DFT results

Task: estimate the PBEsol result for LuSeH in P-6m2.
Answer: cell volume per atom 15.0 Å³/atom

Q: What does SevenNet-0+D3(BJ) (machine-learned potential) give for Ag$_{2}$SbOF$_{5}$ in Imm2?
A: The formation energy from the elements is -1.53 eV per atom.

Q: What does sX-LDA give for Ga$_{6}$NP$_{4}$As in P3m1 (at a pressure of 2.5 GPa)?
A: The calculated E$_{gap}$ is 0.00 eV.

Q: What does LDA give for AuNi$_{2}$Cu$_{9}$ in P4/mmm?
A: The DOS within ~0.4 eV of E$_{F}$ is 0.498 states/eV per atom.

Task: estimate the PBEsol result for GaW$_{2}$C in R3m.
Answer: calculated E$_{gap}$ 0.00 eV

Q: What does r2SCAN give for Hf2GaC in R3m?
A: The cell volume per atom is 16.3 Å³/atom.

Q: What does LDA+SOC give for α-UNa$_{2}$O$_{4}$ (+1.5% shear, axes [100] and [010])?
A: The calculated E$_{gap}$ is 1.59 eV.

Q: What does PBEsol give for InCuNiPd in Pmmm?
A: The cell volume per atom is 13.9 Å³/atom.

Task: estimate the HISS result for Al$_{5}$Cu$_{4}$Rh in C2/m.
Answer: cell volume per atom 14.0 Å³/atom

Task: estimate the vdW-DF2 result for Al$_{5}$Ga$_{2}$As$_{4}$Sb$_{3}$ in R3m (remark: doubtful: it includes the strain energy of another functional's geometry).
Answer: formation energy from the elements -0.38 eV per atom

Task: estimate the PBEsol result for Cd$_{2}$GeTe$_{4}$ in I-42m.
Answer: calculated smallest valence-to-conduction band gap at the same k-point 0.900 eV

Task: estimate the r2SCAN result for NaLuRhSb in P4222.
Answer: cell volume per atom 20.9 Å³/atom

Task: estimate the PET-OMat-S (machine-learned potential) result for YLaO$_{3}$ in R-3 (at a pressure of 3 GPa).
Answer: cell volume per atom 15.8 Å³/atom

Task: estimate the MACE-MPA-0+D3(BJ) (machine-learned potential) result for 1T-Sc2CCl2 in P-3m1.
Answer: bulk modulus B$_{0}$ 55 GPa

Q: What does SCAN+rVV10 give for CoMo$_{3}$V$_{4}$ in P4/mmm?
A: The DOS within ~0.2 eV of E$_{F}$ is 0.756 states/eV per atom, the spin polarization P close to the Fermi level is 24.59 % and the highest spin moment of any atom is 1.515 μ_B.

Q: What does r2SCAN give for CuLuBaS$_{2}$Se in Cmcm (using the BaLaCuS$_{2}$Se cell parameters) (remark: doubtful)?
A: The harmonic mean of the directional hole effective masses is 0.756 m_0.

Q: What does LAK give for Rb2Ga2As2O in C2/m?
A: The effective mass of electrons is 0.30 m_0.

Q: What does PBEsol give for Ag$_{2}$SrS$_{2}$ in I4/mmm?
A: The lowest zone-center optical phonon frequency (negative if imaginary) is 33.75 cm⁻¹.

Q: What does PBEsol give for Zr$_{4}$N$_{2}$O$_{5}$ in I4cm (+2% biaxial strain parallel to (110), zero out-of-plane strain)?
A: The lowest zone-center optical phonon frequency (negative if imaginary) is 94.35 cm⁻¹, the average high-frequency dielectric constant is 6.593 and the long-wavelength index of refraction (isotropic average) is 2.568.

Task: estimate the SCAN result for W$_{3}$NbS$_{7}$Se in P3m1.
Answer: DOS within ~0.4 eV of E$_{F}$ 0.203 states/eV per atom

Q: What does r2SCAN+D3(BJ) give for C$_{7}$H$_{9}$NO$_{2}$S in P1 (at a pressure of 3 GPa) (remark: doubtful: the cell isn't fully relaxed)?
A: The cell volume per atom is 8.2 Å³/atom.
When C7H9NO2S (P1) at ambient pressure is measured, the volume is 10.14 Å³/atom (295 K, diffraction).

Q: What does DD-r2SCANH give for KRuF6 in R-3?
A: The onset of the high-absorption region (α ≥ 10/μm) is 8.914 eV, the reflectance (589 nm) is 3.594 %, the refractive index n (λ = 589 nm) is 1.468, the k (589 nm) is 0.000, the refractive index n (λ = 193 nm) is 1.575 and the k (193 nm) is 0.000.

Q: What does HSE06 give for NiLaBaAsO$_{6}$ in Cm?
A: The magnetic moment per atom is 0.20 μB/atom.

Q: What does B3LYP give for AgCuSb$_{2}$S$_{4}$ in Pmn2$_{1}$?
A: The calculated smallest valence-to-conduction band gap at the same k-point is 2.086 eV.

Q: What does PBEsol give for ordered ZnVSe$_{1.5}$S$_{1.5}$ in Pm (remark: doubtful: it relaxed to a cell whose proportions differ from the given one's by over 8%)?
A: The DOS within ~0.2 eV of E$_{F}$ is 0.452 states/eV per atom, the spin polarization P close to the Fermi level is -11.94 % and the highest spin moment of any atom is 0.783 μ_B.

Task: estimate the PBEsol result for In$_{4}$Cu$_{3}$Ni$_{5}$ in P3m1.
Answer: cell volume per atom 13.7 Å³/atom

Task: estimate the PBEsol result for Fe$_{2}$CaSi$_{2}$ in I4/mmm (uniaxial strain ∥ [001]: -1%).
Answer: DOS within ~0.2 eV of E$_{F}$ 0.872 states/eV per atom, spin polarization P close to the Fermi level -38.36 %, highest spin moment of any atom 0.647 μ_B, magnetocrystalline anisotropy K per atom (K > 0 for an easy axis) -0.010 meV per atom, magnetocrystalline anisotropy energy density (positive for an easy axis) -0.107 MJ/m³ and atomic orbital magnetic moment (most magnetic element) 0.017 μ_B

Q: What does rev-vdW-DF2 give for BiAsOS$_{2}$ in P4/nmm?
A: The formation energy from the elements is -0.68 eV per atom.

Q: What does r2SCAN give for Hg4Te2SSe in Cm?
A: The cell volume per atom is 31.6 Å³/atom.

Q: What does HSE06 give for AgAl2Te4 in P-42m?
A: The cell volume per atom is 32.0 Å³/atom.

Q: What does HLE17 give for Al5P2As3 in I-4m2?
A: The median energy of optical transitions is 5.320 eV.

Task: estimate the GFN1-xTB (tight binding) result for PbGe14Si in P3m1.
Answer: cell volume per atom 25.1 Å³/atom